crystal, symmetry, case, method, remark, result, experiment
FeCo4Ni4, I4/mmm, (301) surface, r2SCAN, -, surface energy σ 2.2 J m⁻², -
zinc-blende AlAs, F-43m, -, "AMSET without the carriers' screening of phonons (r²SCAN's bands fitted to HSE06's, with spin-orbit coupling)", -, "fraction of hole scattering due to polar phonons in the pure crystal at 600 K 87 %; p-type power factor anisotropy at 600 K (AMSET, best-axis peak over worst-axis value at the same doping) 1.0; p-type PF_max (AMSET, best axis, 600 K) 29.7 μW/(cm K²); p-type conductivity at p = 10¹⁹ cm⁻³ and 600 K (AMSET) 56 S/cm; hole mobility at p = 10¹⁹ cm⁻³ and 600 K (AMSET) 35 cm2/V·s", -
CdTe3Zn2, No. 44, "temperature: 900, bands: hse06, carriers: holes, doping: 19", "AMSET without the carriers' screening of phonons (r²SCAN's bands fitted to HSE06's, with spin-orbit coupling)", -, μp at 900 K from AMSET 20 cm2/V·s; hole mobility μh at 900 K along the second-highest-mobility axis (AMSET) 19 cm2/V·s; fraction of hole scattering due to polar phonons in the pure crystal at 900 K 92 %; inverse hole lifetime due to polar phonons in the impurity-free crystal at 900 K 147.0 per ps; hole mobility at p = 10¹⁹ cm⁻³ and 900 K (AMSET) 18 cm2/V·s; p-type conductivity at p = 10¹⁹ cm⁻³ and 900 K (AMSET) 28 S/cm, -
MoO5P, No. 9, -, r²SCAN+U, -, theoretical bandgap energy 1.8 eV, -
ordered Zr0.25Ti0.75N, No. 221, -, "phonons alone in r²SCAN, at 300 K", -, "electron mean free path λ at 300 K (r2SCAN, with any SOC correction) 2.9 nm; resistivity due to phonon scattering at 300 K, calculated with the r2SCAN functional and any correction for spin-orbit interaction 22.44 uOhm cm", -
MgO4SnZn, No. 74, -, r2SCAN, -, atomic volume 11 A^3/atom, -
rock-salt LaN, No. 225, -, r2SCAN, -, shear modulus 72 GPa; modulus of elasticity 183 GPa, -
C3SiZr4, No. 63, -, r2SCAN, -, "second-largest principal plasma energy ħω_p as a fraction of the largest 1; total solar absorptance of a smooth, flat surface 51 %; visible light transmittance of a film 200 nm thick 0.00 %; localized surface plasmon resonance quality factor −ε1/ε2 at 555 nm 0.00; R at 555 nm 50 %; reflectance difference between polarizations at 555 nm 9 points", -
C4Ta3Zr, No. 139, element: Ta, "a learned potential, harmonic, on a structure that the potential relaxed and DFT didn't", -, "frequency of the softest zone-centre optic mode with a machine-learning interatomic potential (negative when imaginary) 121 cm^-1; ML-potential frequency of the top Gamma-point phonon excluding the LO shift 670 cm^-1; lowest cell-doubling zone-boundary phonon frequency (MLIP, imaginary modes shown as negative) 83 cm^-1; MLIP minimum phonon frequency ω_min (negative if imaginary, otherwise 0) 0 cm^-1; highest phonon wavenumber calculated with a machine-learning force field 737 cm^-1; average phonon frequency from a machine-learning interatomic potential 384 cm^-1", -
AsGaSZn, No. 160, "carriers: holes, per-atom: 0.1", r2SCAN, -, superconducting Tc at 0.1 holes/atom (r2SCAN) 0.4 K; superconducting Tc from an anisotropic r2SCAN calculation at a hole concentration of 0.1 per atom 0.5 K; electron-phonon coupling strength calculated with r2SCAN at a hole concentration of 0.1 per atom 0.38; logarithmic average frequency of the Eliashberg function α²F(ω) from r2SCAN with 0.1 doped holes per atom 14.6 meV, -
Al2GeS, No. 122, -, "HSE06, on the structure from r²SCAN, of the electrons alone, at long wavelengths", -, Δn (HSE06) 0.081; HSE06 refractive index 2.946, -
Sc2SiTe, No. 166, -, r²SCAN+rVV10, -, magnetic moment 0.0 μ_B/atom, -
hexagonal elpasolite CrCs2F6Na, -, -, r²SCAN+U, the magnetic order is undecided, magnetic moment 0.3 μ_B/atom, -
LaAsTe, Pnma, -, G0W0@HSE06 with spin-orbit coupling, -, signed inversion gap at the G0W0 level (negative when bands are inverted) 0.62 eV; G0W0 class margin 0.62 eV, -
Ag3Y2, No. 139, -, r2SCAN, -, "ρ(300 K) for 8 nm × 8 nm wire (r2SCAN, SOC-corrected where applicable) 36.1 uOhm cm; electron Drude lifetime τD at T = 300 K from r2SCAN, with spin–orbit correction if any 10.5 fs; ρph(77 K) from Ziman's formula (r2SCAN, with any SOC correction) 5.17 uOhm cm; plasma frequency (r2SCAN, with any SOC correction) 4.31 eV; relative increase in electron-phonon resistivity with temperature at 300 K in r²SCAN (spin-orbit correction included, if any) 0.345 % per K; ratio of worst-direction to best-direction resistivity in r2SCAN, after any SOC correction 1.07", -
As2GeMg, No. 122, -, "r²SCANh, of the electrons alone, at long wavelengths", -, birefringence 0.126; refractive index 3.049, -
(100) Ge3Mo5 surface, No. 140, -, r2SCAN, -, vacuum work function 4.0 eV, -
Rb2S, Pnma, -, HSE06, -, theoretical bandgap energy 3.1 eV, -
CrIn3O6, No. 148, -, "r²SCAN+DMFT at 600 K with no U on the anions, paramagnetic, at long wavelengths", -, DMFT refractive index n in the long-wavelength limit 2.275, -
Ag3Ga3S8Si, No. 81, -, HSE06, -, theoretical minimum direct band gap 2.89 eV; crystal density 4.10 g cm⁻³; ΔE vs. competing phases 7 meV atom⁻¹, -
spinel CdAl2S4, Fd-3m, -, r2SCAN, -, atomic volume 20 A^3/atom, CdAl2S4 (I-4): volume 22.82 Å³/atom (diffraction)
NbSSe, No. 164, -, r²SCAN+rVV10, the magnetic order is undecided, largest atomic magnetic moment 0.45 μ_B; volume magnetization μ0M 0.15 T; magnitude of the spin polarization at the Fermi level 65 %; energy of the lowest non-ferromagnetic order relative to the ferromagnetic state 1 meV per magnetic atom, -
(21-30) gamma-CaO4S surface, No. 180, -, r2SCAN, -, surface energy σ 0.5 J m⁻², -
In3MgSc5, No. 193, -, r2SCAN, the magnetic order is undecided, magnetic moment 0.0 μ_B/atom, -